Q: What does GGA-PBE give for a (10-10)-oriented surface of hexagonal InTe (indium(II) telluride) in P6_3/mmc, hexagonal (3.7 Å film)?
A: The theoretical band-gap energy is 0.0 eV.
In experiments on bulk InTe (tetragonal TlSe-type, I4/mcm), the band gap is 0.4 eV (77 K, scanning tunnelling spectroscopy).

Q: What does PET-MAD-S 1.6 (machine-learned potential) give for rhombohedral Au6AsPS6 in R3, rhombohedral?
A: The volume is 22 A^3/atom.